DFT results

According to HSEsol+SOC, the (110) surface of Sr2HgGe (space group Fm-3m) (10.9 Å film) has an ionisation energy of 3.00 eV.
At the DFT (PBEsol) level, AlZn2Pd5 (space group No. 139) shows a K_0 of 179 GPa.
According to HSEsol, In4B4P2Sb3As3 (space group No. 42) has a calculated electronic band gap of 0.00 eV.
According to hybrid DFT (HSE06), a (110)-oriented surface of InLa8Mg2 (space group No. 12) (10.4 Å thin film) has an electron work function of 2.78 eV.
According to DFT (r2SCAN), Ni substituting for In (11-fold site) in Pt2In3 (space group P-3m1) (1 in 18) has a DOS near E_F (about ±0.4 eV) of 0.328 states/eV per atom.
According to SOGGA, the point defect N(O) (next to 2 Hf and 1 Nb) in NbHfO4 (space group No. 113) (site fraction 1/16) (remark: doubtful: it includes the strain energy of another functional's geometry) has an energy of substitution of 2.40 eV.
At the DFT (PBEsol) level, a (10-11) film of Ni2AuIn4 (about 7 Å thick (on the ordered crystal's own axes), with Ag for the outermost In) shows a DOS near E_F (about ±0.2 eV) of 0.547 states/eV per atom.
At the OFR2 level, MoW3Se7Te (space group No. 6) shows a calculated widest band gap in the vicinity of the Fermi level of 0.931 eV and a calculated gap between the highest occupied and lowest unoccupied levels of 0.931 eV.
According to RS-DDH, Al4GaInP6 (space group No. 156) has a calculated widest band gap in the vicinity of the Fermi level of 1.851 eV and a calculated gap between the highest occupied and lowest unoccupied levels of 1.851 eV.
At the HISS level, a (100)-oriented surface of AlGa4Sb5 (space group No. 119) (4.3 Å thin film) shows a calculated smallest valence-to-conduction band gap at the same k-point of 1.759 eV. Experimentally, Al0.2Ga0.8Sb (alloy, F-43m) has a band gap of 0.94 eV (300 K, cast ingot, p-type 8.6e17 to 2.8e18 cm-3, optical).
At the DFT (r2SCAN) level, a (001) thin film of CsF2 (ca. 11 Å thick, outermost fluorine exchanged for bromine) (remark: doubtful: the average over energy may be far from the value at the Fermi level itself, and can even change the other way) shows a DOS near E_F (about ±0.2 eV) of 1.547 states/eV per atom.
At the hybrid DFT (HSE06) level, a (100)-oriented surface of Cd3Mg2Te5 (space group No. 44) (4.6 Å thin film) shows a calculated electronic band gap of 3.11 eV. As measured, Cd0.6Mg0.4Te (alloy, F-43m) has a band gap of 2.35 eV (film, 5 K).
According to r2SCAN+rVV10, a (110)-oriented surface of Al5Ni2Pt2Rh (space group No. 123) (4.2 Å thin film) has an electron work function of 4.95 eV.
According to DFT (PBEsol), a (100)-oriented surface of In2Pd3As (space group No. 36) (11.6 Å thin film) has a mean NN distance of 2.546 Å and a shortest nearest-neighbor distance of 2.426 Å.
At the DFT (PBEsol) level, the point defect Pb(Al) in chalcopyrite AlAgS2 (site fraction 1/8) (remark: doubtful: the moment doesn't fit the electron count, so bands are partly filled on this k-mesh) shows a cell spin magnetic moment of 0.725 μ_B and a largest local spin magnetic moment μ_spin of 0.083 μ_B.
At the r2SCAN+rVV10 level, W6Se3S (space group No. 38) shows a V/N of 17.6 A^3/atom.
According to rMS-RPBEl, the point defect Cu(Al) in sodalite-type Al6Ca4O13 (site fraction 1/12) (remark: doubtful: it includes the strain energy of another functional's geometry) has an energy of substitution of 7.58 eV.
According to hybrid DFT (HSE06), a neutral Se-on-S antisite (site 2 of 5) in a sheet of Hf2SnS5Se (27-atom cell, from the pure elements) has an E_form of 0.15 eV.
At the hybrid DFT (HSE06) level, the point defect V(Mg)^× in PdPt4MgSb (space group No. 123) (28 atoms/cell) shows a DOS near E_F (about ±0.4 eV) of 0.376 states/eV per atom.
According to MACE-MPA-0 (machine-learned potential), the point defect Cu(Ni) (site 2 of 3) in Ni9Hf2Mg (space group No. 12) (site fraction 1/27) has an energy of substitution of -0.08 eV.
According to hybrid DFT (HSE06), the point defect Fe(V) in A-site-ordered perovskite V4Mn3CaO12 (site fraction 1/8) has a cell spin magnetic moment of 41 μ_B and a largest local spin magnetic moment μ_spin of 4.169 μ_B.
At the DFT (r2SCAN) level, the (11-20) surface of RhCo3Ni2 (space group P3m1) (6.3 Å film) shows an E_surf of 2.34 J m⁻².
At the HISS level, the (100) surface of FePt2Ni8 (space group C2/m) (12.3 Å film) (remark: doubtful: the cells may be in different spin or electronic states, so their differences needn't come from the stated change) shows a DOS near E_F (about ±0.2 eV) of 0.215 states/eV per atom, a spin polarization ratio near the Fermi energy of 3.29 % and a largest local spin magnetic moment μ_spin of 3.291 μ_B.
According to DFT (r2SCAN), a (100)-oriented surface of Al2Y4O (space group No. 139) (9.1 Å thin film) has a DOS near E_F (about ±0.2 eV) of 0.708 states/eV per atom.
At the GFN1-xTB (tight binding) level, the point defect V(Se)^× (site 2 of 3) in Mo2WS3Se3 (space group No. 156) (36 atoms/cell) (remark: doubtful: it relaxed to a cell whose proportions differ from the given one's by over 8%) shows a calculated widest band gap in the vicinity of the Fermi level of 0.283 eV and a calculated gap between the highest occupied and lowest unoccupied levels of 0.283 eV.
According to r2SCAN+rVV10, a sheet of CdSn7O8 (space group Pmm2) (1 layer) has an E_form of -1.24 eV atom⁻¹.
At the r2SCAN+SOC level, a neutral Pd vacancy (site 2 of 3) in La2Pd4Sb3As (space group P-4m2) (30-atom cell, from the pure elements) (remark: doubtful: it includes the strain energy of another functional's geometry) shows an E_form of 1.09 eV.
At the DFT (r2SCAN) level, the (100) surface of LaPtGe3 (space group P2/m) (8.5 Å film) shows a DOS near E_F (about ±0.2 eV) of 0.435 states/eV per atom.
At the DFT (PBEsol) level, a (11-20)-oriented surface of Al3Pd4Ti (space group No. 166) (6.5 Å thin film) shows an E_surf of 1.48 J m⁻².
At the DFT (r2SCAN) level, the point defect Pt(Ti) in C54 TiSi2 (site fraction 1/12) shows a DOS near E_F (about ±0.4 eV) of 0.324 states/eV per atom.
According to DFT-LDA, SbSeBr (space group P3m1) has a V/N of 28.1 A^3/atom.
According to DFT (r2SCAN), the point defect Si(Al) (next to 6 Al and 4 Ni) in Al7Ni5Ca (space group No. 5) (site fraction 1/14) has a DOS near E_F (about ±0.4 eV) of 0.430 states/eV per atom.